Computed values

Calculations on InGaSSe (space group P-6m2) with PET-OMat-S+D3(BJ) (machine-learned potential) yield an elastic constant C44 of 8.53 GPa and a Poisson's ratio (Hill average) of 0.269.
With PET-MAD-S 1.6 (machine-learned potential), we obtain for ordered InP0.4As0.6 (space group Imm2, no. 44) (-1% biaxial strain in the (010) plane) (remark: without LO-TO splitting) a top optical phonon of 320 cm⁻¹.
Calculations on Al1 Li1 Nb2 O6 (space group Pmm2, no. 25) (at 6 GPa) with r2SCAN meta-GGA yield a volume of 11.0 Å³ per atom.
With DFT (PBEsol), we obtain for Pt3Ni3GeSi2 (space group I-4m2) (+0.75% biaxial strain in the (001) plane) a strain normal to the (001) plane of -0.963 %.
With HSE06@PBE, we obtain for Ge1 Hf1 O8 Si2 (space group Pmmm, no. 47) (+3.6% uniaxial strain along [100]) a theoretical band gap of 3.40 eV.
With PET-OMat-S (machine-learned potential), we obtain for Co1 Mo1 Ru1 W1 (space group Pmmm, no. 47) (remark: without LO-TO splitting) a top optical phonon of 232 cm⁻¹.
Calculations on willemite-II Si3N4 (+2% biaxial strain in the (001) plane) with DFT (PBEsol) yield a density of 3.399 g/cm³, a mean distance to the nearest neighbour of 1.757 Å, a shortest distance from N to its first shell of neighbours of 1.756 Å, a longest distance from N to its first shell of neighbours of 1.763 Å and a strain normal to the (001) plane of -2.124 %. Experimentally, unstrained Si3N4 (amorphous) has a density of 3.1 g/cm³.
Calculations on ordered NiGe0.5Si0.5 (space group Pmc21, no. 26) (+3% biaxial strain in the (001) plane) with WC yield a theoretical band gap of 0.00 eV.
With MACE-MPA-0 (machine-learned potential), we obtain for C1 Si7 (space group Pm, no. 6) (-4.5% uniaxial strain along [100], other dimensions held) an energy relative to the unstrained cell of 20.01 meV/atom and a uniaxial stress, positive in tension of -8.244 GPa.
Calculations on hexagonal NiTe with vdW-DF-C09 (remark: doubtful) yield a density of states within about 0.2 eV of the Fermi level of 0.575 states/eV per atom and a mean Fermi velocity of 4.847 10⁵ m/s.
With DFT (PBEsol), we obtain for Al1 N1 O4 (space group P3221, no. 154) a mean electron mass of 0.55 electron masses.
Calculations on Cr1 Li4 Mn1 O6 (space group C2/c, no. 15) with PBE+U yield an energy of formation of -2.22 eV per atom.
With DFT-LDA, we obtain for Mn1 Ni1 S2 (space group R-3m, no. 166) a lattice constant a of 3.335 Å, a lattice constant c of 16.37 Å, a density of 5.617 g/cm³ and a mean distance to the nearest neighbour of 2.345 Å.
With r2SCAN meta-GGA, we obtain for L10 FeNi (space group P4/mmm, no. 123) a volume of 11.2 Å³ per atom. When FeNi (P4/mmm) is measured, the volume is 11.49 Å³/atom (diffraction).
With PET-OMat-S (machine-learned potential), we obtain for B2 Fe1 Pt1 (space group Imma, no. 74) (remark: without LO-TO splitting) a top optical phonon of 672 cm⁻¹.
Calculations on 2H-ScCuO2 (space group P63/mmc, no. 194) (+2.4% biaxial strain in the (10-10) plane) with DFT (PBEsol) yield a volume of 12.9 Å³ per atom. Experimentally, unstrained ScCuO2 (P63/mmc) has a volume of 12.79 Å³/atom (250 K, diffraction).
With DFT (PBEsol), we obtain for Al2 Ca1 Si2 (space group P-3m1, no. 164) (+3% biaxial strain in the (0001) plane, other dimensions held) a density of states within about 0.2 eV of the Fermi level of 0.174 states/eV per atom, an energy relative to the unstrained cell of 19.93 meV/atom and a mean in-plane stress, positive in tension of 4.788 GPa.
Calculations on Nb1 Si4 Ta1 Zr2 (space group P2/m, no. 10) with r2SCAN meta-GGA yield a shortest distance from Si to its first shell of neighbours of 2.581 Å and a longest distance from Si to its first shell of neighbours of 2.683 Å.
Calculations on MnVPAs (space group P3m1) with WC yield a density of states within about 0.2 eV of the Fermi level of 0.709 states/eV per atom, a mean Fermi velocity of 2.271 10⁵ m/s, a spin polarisation near the Fermi level of -2.19 % and a largest spin moment on one atom of 1.791 μB.
Calculations on Rb2 Se3 (space group Cmc21, no. 36) (-1.5% uniaxial strain along [010]) with HSE06@PBE yield a theoretical smallest direct gap of 1.412 eV.
Calculations on N1 S1 Ta2 (space group Amm2, no. 38) with DFT (PBEsol) yield a lattice constant a of 5.936 Å, a lattice constant b of 9.160 Å, a lattice constant c of 6.074 Å, a density of 12.31 g/cm³, a mean distance to the nearest neighbour of 2.160 Å and a shortest distance from N to its first shell of neighbours of 1.978 Å.
Calculations on Cd4 Se1 Te6 Zn3 (space group Cm, no. 8) with DFT (PBEsol) yield a hole mass (harmonic mean over directions) of 0.159 m_e.
Calculations on Cl1 N1 Ni2 (space group P-4m2, no. 115) with r2SCAN meta-GGA (remark: doubtful: it includes the strain energy of another functional's geometry) yield an energy of formation of 0.03 eV per atom.
Calculations on As1 P1 Se8 Y2 (space group I-4m2, no. 119) with SevenNet-l3i5 (machine-learned potential) (remark: without LO-TO splitting) yield a top optical phonon of 358 cm⁻¹.